Simulation summary

Q: What does GGA-PBEsol give for AsGa6P4Sb (space group Pm, no. 6)?
A: The shortest Sb–X distance (X in the first shell) is 2.544 Å and the d_max from Sb to its first coordination shell is 2.592 Å.

Q: What does vdW-DF-cx give for AgH2NaO2 (space group Pma2, no. 28) (remark: doubtful)?
A: The direction-averaged hole mass m_h (harmonic mean) is 2.520 m_e.

Q: What does GGA-PBE give for Au3K3Sb2 (space group R-3m, no. 166) (under uniaxial strain of +0.75% in the [0001] direction)?
A: The cell parameter a is 6.364 Å, the length of lattice vector c is 21.90 Å, the D_calc is 6.173 g/cc, the average nearest-neighbor distance ⟨d_NN⟩ is 3.078 Å, the shortest Au–X distance (X in the first shell) is 2.699 Å and the d_max from Au to its first coordination shell is 2.699 Å.
Experiment gives unstrained Au3K3Sb2 (R-3m) a = 6.198, c = 21.52 Å (diffraction).

Q: What does PBE+U give for BaCdCr4O8 (space group Imm2, no. 44)?
A: The formation energy from the elements is -1.98 eV atom⁻¹.

Q: What does HSE give for ordered GeSe0.5Te0.5 (space group Pmn2_1, no. 31)?
A: The computed bandgap energy is 0.79 eV.

Task: estimate the PET-OMAD-S (machine-learned potential) result for B3PAsSb (space group P3m1).
Answer: stiffness matrix element C44 84.35 GPa, VRH Poisson's ratio 0.210, Vickers hardness (empirical model) 14.19 GPa, polycrystalline longitudinal sound velocity 7.120 km/s, transverse sound velocity v_t of the polycrystalline aggregate 4.315 km/s and Debye temperature (elastic) 585.5 K

Task: estimate the r²SCAN result for CN2V3 (space group C2/m, no. 12).
Answer: density of states N(E) averaged over approximately E_F ± 0.4 eV 0.719 states/eV per atom

Q: What does SevenNet-0 (machine-learned potential) give for BF4GaS (space group F-43m, no. 216)?
A: The lowest zone-centre optic mode frequency (negative when imaginary) is 68.69 1/cm.